Simulation summary

Ge3Se4O2 in P1, biaxial ε_∥ = +1.2%, (010) plane
functional: DFT (r2SCAN)
E_strain: 1.402 meV per atom
mean biaxial stress (tension positive): 0.795 GPa

Au5Se in P-62m
functional: MACE-MPA-0 (machine-learned potential)
remark: without LO-TO splitting
ω_max(Γ): 105 cm^-1

Sr2PbO4-type dicadmium stannate
functional: DFT (r2SCAN)
V/N: 13 Å³/atom
experiment: volume 12.51 Å³/atom (diffraction)

Pt2CuAl2 in P3m1, constrained to the Ni2CuAl2 lattice
functional: DFT (LDA)
N(E) within ~0.2 eV of E_F: 0.388 states/eV per atom

ordered AlAs0.2Sb0.8 in R3m, under uniaxial strain of +2% in the [1-100] direction
functional: DFT (r2SCAN)
V/N: 28 Å³/atom

Mo4Pd in Fmmm
functional: DFT-PBEsol
N(E) within ~0.2 eV of E_F: 0.663 states/eV per atom

Cs2ScLuS4 in P-3m1
functional: PET-MAD-S 1.6+D3(BJ) (machine-learned potential)
bulk modulus B_0: 50 GPa

Pd2Al in C2/m
functional: HISS
N(E) within ~0.2 eV of E_F: 0.243 states/eV per atom